DFT results

crystal & symmetry & system & experimental value & functional & result \\
\hline
NaGeTaO5 & C2/c & - & volume 12.84 Å³/atom (diffraction) & r²SCAN & cell volume per atom 12.8 A^3/atom \\
CrN2 & Fd-3m & spin-unpolarized & - & r²SCAN & formation energy per atom 0.17 eV per atom \\